Relaxed structures from a DFT study of Be on Sb's site in Sb2Te3 (R-3m)

They can include metastable forms and reference structures, such as a clean host or a free molecule. Learned potentials proposed many of the starting structures, and made any amorphous part.

A periodic cell (BeSb19Te30, charge -1), relaxed in r2SCAN+rVV10:
50
Lattice="10.7161 -3.7122 0 -4.2864 2.4748 -10.3073 0 14.8487 0" pbc="T T T"
Te -2.158 6.195 -10.29
Te -0.004 9.904 -10.3
Te 4.28 9.906 -10.303
Sb 6.379 1.265 -8.367
Sb -0.03 4.881 -8.384
Sb 4.29 4.886 -8.416
Sb 0.07 12.406 -8.411
Sb 4.238 12.379 -8.378
Sb -2.127 16.105 -8.417
Sb 2.145 8.628 -8.335
Sb -2.138 8.683 -8.323
Sb 6.455 8.666 -8.331
Be 2.106 1.209 -7.336
Te 2.107 3.546 -6.778
Te 0.081 14.921 -6.751
Te 4.124 0.096 -6.712
Te -2.205 3.732 -6.662
Te 6.409 3.728 -6.65
Te -0.012 7.4 -6.654
Te 4.274 7.386 -6.688
Te 6.418 11.179 -6.68
Te 2.12 11.143 -6.647
Te -2.129 11.191 -6.647
Te 6.442 -1.233 -3.765
Te 0.023 2.501 -3.687
Te 4.302 2.476 -3.659
Te 8.586 2.459 -3.693
Te 2.169 6.193 -3.655
Te 6.46 6.193 -3.682
Te 0.018 9.881 -3.698
Te 4.334 9.898 -3.687
Te 8.604 9.886 -3.698
Te 2.165 13.595 -3.696
Sb 8.61 -2.436 -2.087
Sb 4.293 12.373 -2.062
Sb 6.435 1.257 -1.993
Sb 4.311 4.987 -2.027
Sb 8.542 4.961 -2.018
Sb 2.153 8.637 -1.994
Sb 0.011 12.376 -1.999
Sb 2.21 1.203 -1.867
Sb -0.091 4.897 -1.899
Sb 6.457 8.778 -1.866
Te 4.309 -0.009 -0.028
Te 8.525 -0.03 -0.043
Te 6.428 3.696 -0.018
Te 10.714 3.707 0
Te 2.148 11.143 -0.015
Te 10.705 11.14 -0.021
Te 6.46 11.194 -0.017

A periodic cell (BeSb19Te30, charge -1), relaxed in r2SCAN+rVV10:
50
Lattice="10.7161 -3.7122 0 -4.2864 2.4748 -10.3073 0 14.8487 0" pbc="T T T"
Te -2.173 6.191 -10.302
Te -4.27 9.893 -10.296
Te 0.006 9.92 -10.284
Te 4.28 9.928 -10.289
Te -2.129 13.623 -10.302
Te 2.153 14.113 -9.888
Sb 0 4.817 -8.385
Sb 4.249 4.846 -8.403
Sb -2.118 16.054 -8.352
Sb 6.357 1.22 -8.314
Sb 2.159 8.629 -8.319
Sb 6.452 8.647 -8.31
Sb -2.103 8.654 -8.29
Sb 0.08 12.436 -8.337
Sb 4.255 12.419 -8.305
Be 2.115 0.779 -7.834
Te 2.111 3.208 -7.036
Te 4.266 7.377 -6.663
Te 4.163 0.053 -6.632
Te -2.194 3.736 -6.642
Te 6.393 3.714 -6.638
Te 0.018 7.368 -6.637
Te -2.153 11.151 -6.622
Te 2.129 11.155 -6.611
Te 6.443 11.151 -6.628
Te 0.049 14.876 -6.645
Te 6.426 -1.22 -3.768
Te -0.017 2.535 -3.716
Te 4.265 2.54 -3.67
Te 8.57 2.527 -3.669
Te 2.186 6.197 -3.661
Te 0.021 9.885 -3.671
Te 4.325 9.886 -3.71
Te 8.634 9.894 -3.712
Te 2.175 13.581 -3.683
Te 6.456 6.251 -3.611
Sb 8.619 -2.421 -2.094
Sb 6.416 1.274 -2.02
Sb 2.15 8.64 -1.984
Sb 6.471 8.654 -2.008
Sb 0.017 12.383 -1.959
Sb 4.297 12.384 -2.043
Sb 2.191 1.225 -1.89
Sb -0.087 4.916 -1.897
Sb 4.22 4.983 -1.92
Sb 8.607 4.966 -1.907
Te 4.246 0.019 -0.093
Te 8.563 0.011 -0.093
Te 10.699 -3.699 -0.015
Te 6.424 3.704 -0.002

A periodic cell (BeSb19Te30, charge -1), relaxed in r2SCAN+rVV10 with forces of up to 0.17 eV/Å left:
50
Lattice="10.7161 -3.7122 0 -4.2864 2.4748 -10.3073 0 14.8487 0" pbc="T T T"
Te -2.169 6.198 -10.291
Te 6.431 6.188 -10.295
Te -0.005 9.903 -10.304
Te 4.279 9.91 -10.302
Te 2.16 13.839 -10.151
Sb 6.37 1.247 -8.355
Sb -0.023 4.843 -8.397
Sb 4.263 4.858 -8.42
Sb 0.068 12.401 -8.397
Sb 4.257 12.376 -8.351
Sb -2.124 16.077 -8.388
Sb 2.153 8.619 -8.312
Sb 6.453 8.65 -8.309
Sb -2.128 8.661 -8.285
Be 2.108 0.967 -7.667
Te 2.103 3.325 -6.947
Te 4.135 0.052 -6.713
Te -2.202 3.738 -6.656
Te 4.262 7.377 -6.662
Te 0.069 14.875 -6.731
Te 6.396 3.725 -6.637
Te 0.004 7.381 -6.633
Te -2.149 11.179 -6.626
Te 2.126 11.151 -6.634
Te 6.435 11.162 -6.645
Te 6.422 -1.224 -3.772
Te 0.002 2.537 -3.708
Te 4.276 2.509 -3.687
Te 8.569 2.498 -3.686
Te 2.171 6.195 -3.672
Te 0.012 9.885 -3.685
Te 4.331 9.901 -3.68
Te 8.604 9.912 -3.688
Te 2.159 13.603 -3.69
Te 6.45 6.245 -3.633
Sb 8.617 -2.422 -2.09
Sb 4.297 12.377 -2.053
Sb 6.419 1.27 -2.021
Sb 4.27 4.997 -1.998
Sb 8.558 4.973 -1.965
Sb 2.146 8.639 -1.983
Sb 0.009 12.383 -1.987
Sb 2.2 1.217 -1.882
Sb -0.095 4.914 -1.9
Sb 6.459 8.751 -1.874
Te 4.273 0.009 -0.057
Te 8.535 -0.005 -0.067
Te 10.697 -3.698 -0.026
Te 6.423 3.704 -0.013
Te 2.142 11.147 -0.005

A periodic cell (BeSb37Te57, charge -1), relaxed in r2SCAN+rVV10:
95
Lattice="-4.2864 9.8991 -10.3073 -15.0026 3.7122 0 -4.2864 12.3739 10.3073" pbc="T T T"
Te -4.29 9.898 -10.298
Sb -8.575 12.349 -8.335
Sb -17.152 12.371 -8.338
Sb -12.866 12.378 -8.318
Te -4.287 7.405 -6.637
Te -15.008 11.122 -6.629
Te -10.725 11.127 -6.625
Te -6.433 11.129 -6.629
Te -17.142 14.852 -6.631
Te -12.844 14.879 -6.646
Te -8.581 14.851 -6.637
Te -10.718 6.172 -3.687
Te -6.418 6.176 -3.682
Te -17.152 9.89 -3.679
Te -12.854 9.889 -3.701
Te -8.571 9.898 -3.689
Te -4.285 9.892 -3.724
Te -15.013 13.614 -3.693
Te -10.731 13.615 -3.703
Te -6.437 13.605 -3.687
Te -17.147 17.317 -3.688
Te -12.869 17.326 -3.685
Te -8.57 17.318 -3.688
Sb -12.865 4.947 -1.979
Sb -8.562 4.95 -1.984
Sb -14.992 8.663 -1.982
Sb -10.708 8.658 -1.991
Sb -6.426 8.662 -2.01
Sb -17.136 12.365 -2.013
Sb -12.843 12.386 -2.019
Sb -19.296 16.084 -2.016
Sb -10.749 16.074 -2.047
Sb -6.443 16.081 -1.982
Sb -17.156 19.802 -1.985
Sb -12.857 19.761 -2.017
Sb -8.572 19.795 -1.97
Sb -4.286 5.049 -1.881
Sb -8.501 12.327 -1.9
Sb -15.093 16.038 -1.903
Te -10.714 3.71 -0.002
Te -6.432 3.712 0.005
Te -2.146 3.72 0.01
Te -12.863 7.427 -0.007
Te -8.566 7.424 -0.021
Te -4.292 7.472 -0.029
Te -15.014 11.137 -0.014
Te -10.718 11.129 -0.01
Te -6.398 11.107 -0.045
Te -17.193 14.818 -0.04
Te -12.872 14.833 -0.005
Te -8.58 14.832 -0.001
Te -19.293 18.54 -0.016
Te -15.016 18.548 0.006
Te -10.721 18.547 0.001
Te -21.435 22.264 0.001
Te -17.148 22.265 0.009
Te -12.868 22.268 0.01
Sb -6.378 6.21 1.944
Sb -17.198 9.926 1.935
Sb -8.527 9.926 1.935
Sb -6.449 13.542 1.923
Sb -15.073 13.63 1.927
Sb -17.16 17.245 1.925
Sb -15.006 6.194 1.985
Sb -10.698 6.198 1.977
Sb -12.873 9.9 1.981
Sb -10.747 13.597 1.976
Sb -12.867 17.313 1.97
Sb -8.566 17.29 1.977
Sb -19.287 21.005 1.977
Sb -15.024 21.013 1.981
Sb -10.72 21.011 1.961
Be -4.293 9.893 3.06
Te -6.326 8.723 3.595
Te -17.264 12.437 3.603
Te -19.3 15.95 3.59
Te -15.03 8.69 3.665
Te -10.689 8.676 3.658
Te -12.908 12.382 3.66
Te -8.584 12.358 3.664
Te -6.432 16.028 3.661
Te -15.019 16.073 3.663
Te -10.723 16.068 3.679
Te -17.165 19.744 3.662
Te -12.865 19.782 3.679
Te -15.01 11.138 6.631
Te -10.72 11.126 6.613
Te -6.428 11.131 6.629
Te -17.144 14.845 6.632
Te -12.851 14.844 6.62
Te -8.574 14.838 6.628
Te -19.295 18.556 6.63
Sb -14.993 13.614 8.334
Sb -10.683 13.614 8.303
Sb -6.461 13.617 8.305

A periodic cell (BeSb19Te30, charge -1), relaxed in r2SCAN+rVV10:
50
Lattice="10.7161 -3.7122 0 -4.2864 2.4748 -10.3073 0 14.8487 0" pbc="T T T"
Te -2.163 6.221 -10.302
Te 6.393 6.201 -10.294
Te 3.906 2.303 -9.991
Sb -0.001 4.928 -8.394
Sb 4.277 12.426 -8.396
Sb 0.094 12.467 -8.445
Sb -2.049 16.142 -8.403
Sb 6.372 1.276 -8.336
Sb 4.26 4.925 -8.302
Sb -2.145 8.718 -8.317
Sb 2.154 8.683 -8.325
Sb 6.449 8.698 -8.343
Be 2.461 1.446 -7.86
Te 0.365 15.083 -7.009
Te 4.188 0.122 -6.709
Te 2.112 3.605 -6.707
Te -2.158 3.746 -6.672
Te -0.01 7.429 -6.658
Te -2.12 11.25 -6.654
Te 2.119 11.198 -6.669
Te 6.432 11.205 -6.693
Te 6.409 3.749 -6.621
Te 4.261 7.471 -6.623
Te 6.421 -1.216 -3.745
Te -0.026 2.539 -3.668
Te 4.311 2.477 -3.667
Te 8.568 2.476 -3.692
Te 6.428 6.155 -3.728
Te 0.001 9.903 -3.695
Te 4.267 9.876 -3.719
Te 8.612 9.97 -3.732
Te 2.125 13.645 -3.729
Te 2.105 6.172 -3.636
Sb 4.262 12.382 -2.098
Sb 8.574 -2.429 -2.011
Sb 6.421 1.246 -1.968
Sb -0.027 4.96 -1.988
Sb 4.312 4.964 -1.979
Sb 8.53 4.982 -2.017
Sb -0.013 12.418 -2.018
Sb 2.195 1.248 -1.893
Sb 2.104 8.69 -1.935
Sb 6.438 8.757 -1.949
Te 4.254 0.027 -0.087
Te 6.434 11.141 -0.111
Te -0.014 0.038 -0.033
Te 6.435 3.726 -0.019
Te 4.276 7.443 -0.017
Te 8.558 7.459 -0.025
Te 2.133 11.176 -0.036

A periodic cell (BeSb19Te30, charge -1), relaxed in HSE06:
50
Lattice="10.7161 -3.7122 0 -4.2864 2.4748 -10.3073 0 14.8487 0" pbc="T T T"
Te -2.161 6.189 -10.294
Te -4.283 9.896 -10.302
Te -0.001 9.907 -10.306
Sb 6.379 1.269 -8.373
Sb -0.032 4.876 -8.388
Sb 4.295 4.885 -8.423
Sb 0.078 12.412 -8.42
Sb 4.241 12.374 -8.388
Sb -2.12 16.103 -8.42
Sb 2.152 8.621 -8.339
Sb -2.135 8.676 -8.329
Sb 6.455 8.664 -8.337
Be 2.111 1.215 -7.325
Te 2.113 3.552 -6.801
Te 0.088 14.917 -6.768
Te 4.131 0.085 -6.748
Te -2.198 3.73 -6.697
Te 6.412 3.718 -6.68
Te -0.005 7.402 -6.682
Te 4.276 7.387 -6.708
Te 2.126 11.143 -6.688
Te -2.129 11.185 -6.682
Te 6.423 11.169 -6.707
Te 6.431 -1.235 -3.731
Te 8.577 2.462 -3.653
Te 6.455 6.168 -3.655
Te 0.011 9.883 -3.664
Te 4.322 9.908 -3.652
Te 8.61 9.903 -3.668
Te 2.163 13.598 -3.66
Te 0.002 2.508 -3.647
Te 4.299 2.476 -3.634
Te 2.178 6.201 -3.632
Sb 8.606 -2.431 -2.082
Sb 4.289 12.375 -2.056
Sb 6.427 1.258 -1.992
Sb 4.303 4.989 -2.027
Sb 8.538 4.962 -2.011
Sb 2.145 8.635 -1.99
Sb 0.01 12.378 -1.99
Sb 2.221 1.206 -1.856
Sb -0.099 4.896 -1.886
Sb 6.462 8.789 -1.867
Te 8.533 -0.018 -0.053
Te 10.704 -3.705 -0.025
Te 4.297 0.002 -0.036
Te 6.431 3.692 -0.017
Te 8.567 7.435 -0.003
Te 2.148 11.15 -0.013
Te 6.452 11.163 -0.032

A periodic cell (BeSb19Te30, net moment 1 μB), relaxed in HSE06:
50
Lattice="10.7161 -3.7122 0 -4.2864 2.4748 -10.3073 0 14.8487 0" pbc="T T T"
Te -2.154 6.199 -10.296
Te -4.282 9.908 -10.299
Sb 6.373 1.267 -8.357
Sb -0.038 4.874 -8.384
Sb 4.279 4.887 -8.408
Sb 0.073 12.404 -8.416
Sb 4.241 12.372 -8.38
Sb -2.121 16.102 -8.405
Sb 2.14 8.62 -8.333
Sb -2.145 8.674 -8.317
Sb 6.443 8.664 -8.314
Be 2.126 1.23 -7.304
Te 2.112 3.571 -6.782
Te 0.1 14.911 -6.774
Te 4.147 0.081 -6.734
Te -2.197 3.727 -6.682
Te 6.409 3.725 -6.66
Te -0.009 7.411 -6.667
Te 4.266 7.393 -6.682
Te 2.128 11.145 -6.684
Te -2.13 11.185 -6.658
Te 6.424 11.162 -6.685
Te 6.425 -1.245 -3.747
Te 4.29 2.48 -3.653
Te 8.577 2.456 -3.663
Te 6.458 6.15 -3.689
Te 0.022 9.881 -3.674
Te 4.316 9.901 -3.673
Te 8.617 9.89 -3.689
Te 2.167 13.603 -3.669
Te -0.005 2.523 -3.65
Te 2.17 6.218 -3.643
Sb 8.61 -2.437 -2.094
Sb 4.295 12.373 -2.067
Sb 6.423 1.256 -2.015
Sb 4.302 4.983 -2.042
Sb 8.541 4.962 -2.028
Sb 2.147 8.645 -1.986
Sb 0.019 12.385 -1.991
Sb 2.224 1.212 -1.859
Sb -0.097 4.906 -1.886
Sb 6.466 8.773 -1.886
Te 8.539 -0.014 -0.051
Te -0.006 0.014 -0.027
Te 4.294 -0.003 -0.036
Te 6.426 3.687 -0.025
Te 4.292 7.425 -0.003
Te 8.571 7.436 -0.007
Te 6.454 11.136 -0.045
Te 2.147 11.151 -0.01

A periodic cell (BeSb19Te30, charge -1), relaxed in DD-RSH-CAM:
50
Lattice="10.7161 -3.7122 0 -4.2864 2.4748 -10.3073 0 14.8487 0" pbc="T T T"
Te -2.16 6.192 -10.293
Te -4.284 9.896 -10.303
Te -0.002 9.905 -10.304
Sb 6.379 1.27 -8.366
Sb -0.032 4.879 -8.382
Sb 4.293 4.885 -8.415
Sb 0.077 12.411 -8.412
Sb 4.239 12.375 -8.381
Sb -2.12 16.105 -8.414
Sb 2.152 8.624 -8.331
Sb -2.137 8.678 -8.32
Sb 6.454 8.665 -8.329
Be 2.108 1.216 -7.315
Te 2.111 3.551 -6.772
Te 4.127 0.09 -6.718
Te -2.201 3.73 -6.663
Te 4.274 7.383 -6.677
Te 2.124 11.143 -6.652
Te 6.421 11.174 -6.675
Te 0.085 14.919 -6.74
Te 6.409 3.721 -6.645
Te -0.007 7.4 -6.65
Te -2.127 11.19 -6.648
Te 6.434 -1.233 -3.768
Te 0.013 2.508 -3.678
Te 4.3 2.475 -3.662
Te 8.581 2.46 -3.686
Te 2.173 6.197 -3.662
Te 6.457 6.176 -3.687
Te 0.015 9.883 -3.698
Te 4.328 9.903 -3.687
Te 8.611 9.898 -3.702
Te 2.162 13.598 -3.694
Sb 8.606 -2.433 -2.091
Sb 4.291 12.375 -2.064
Sb 6.429 1.255 -1.999
Sb 4.304 4.987 -2.032
Sb 8.54 4.961 -2.019
Sb 2.147 8.637 -1.998
Sb 0.009 12.377 -1.999
Sb 2.219 1.204 -1.864
Sb -0.096 4.898 -1.894
Sb 6.462 8.784 -1.876
Te 10.702 -3.705 -0.025
Te 4.308 -0.007 -0.03
Te 8.523 -0.026 -0.048
Te 6.429 3.693 -0.018
Te 8.567 7.432 -0.002
Te 2.147 11.147 -0.013
Te 6.454 11.177 -0.03

A periodic cell (BeSb19Te30, net moment 1 μB), relaxed in DD-RSH-CAM:
50
Lattice="10.7161 -3.7122 0 -4.2864 2.4748 -10.3073 0 14.8487 0" pbc="T T T"
Te -2.154 6.202 -10.295
Te -4.284 9.908 -10.3
Sb 6.372 1.269 -8.351
Sb -0.038 4.877 -8.377
Sb 4.278 4.887 -8.4
Sb 0.071 12.403 -8.409
Sb 4.24 12.374 -8.374
Sb -2.122 16.103 -8.4
Sb 2.14 8.623 -8.326
Sb -2.146 8.676 -8.308
Sb 6.442 8.664 -8.307
Be 2.123 1.231 -7.291
Te 2.11 3.571 -6.753
Te 4.143 0.086 -6.704
Te 4.263 7.39 -6.654
Te 6.421 11.167 -6.654
Te 0.097 14.912 -6.746
Te -2.201 3.726 -6.649
Te 6.407 3.726 -6.627
Te -0.01 7.407 -6.637
Te 2.126 11.147 -6.649
Te -2.128 11.189 -6.625
Te 6.428 -1.244 -3.782
Te 0.007 2.524 -3.68
Te 4.29 2.476 -3.681
Te 8.582 2.453 -3.697
Te 2.165 6.214 -3.67
Te 6.459 6.157 -3.719
Te 0.025 9.881 -3.706
Te 4.321 9.898 -3.706
Te 8.618 9.885 -3.722
Te 2.167 13.604 -3.702
Sb 8.611 -2.439 -2.102
Sb 4.296 12.373 -2.074
Sb 6.425 1.253 -2.022
Sb 4.302 4.981 -2.047
Sb 8.544 4.961 -2.035
Sb 2.149 8.647 -1.993
Sb 0.019 12.384 -2
Sb 2.222 1.21 -1.867
Sb -0.094 4.908 -1.893
Sb 6.466 8.767 -1.896
Te -0.008 0.014 -0.027
Te 4.305 -0.011 -0.031
Te 8.527 -0.022 -0.045
Te 6.424 3.689 -0.025
Te 4.29 7.423 -0.003
Te 8.572 7.434 -0.007
Te 2.147 11.149 -0.011
Te 6.458 11.149 -0.046
